With PBE, we obtain for ordered HgSe$_{0.4}$Te$_{0.6}$ (I$\bar{4}$m2, no. 119) a cell volume per atom of 34.5 A^3/atom.
With PBEsol, we obtain for berlinite (aluminum phosphate) (under biaxial strain of -1.6% in the (0001) plane) a cell volume per atom of 12.8 A^3/atom. Experiment gives unstrained AlPO4 (P3121) a volume of 12.89 Å³/atom (diffraction).
Calculations on B1 titanium carbide (external pressure of 6 GPa) with GFN1-xTB (tight binding) yield a cell volume per atom of 9.6 A^3/atom. Measurements on TiC (Fm-3m) at ambient pressure find a volume of 10.13 Å³/atom (diffraction).
Calculations on ordered ZnSn$_{0.5}$Ge$_{0.5}$O$_{3}$ (R3, no. 146) (under biaxial strain of +1.5% in the (0001) plane) with rigid-ion Morse (force field) yield a cell volume per atom of 10.7 A^3/atom.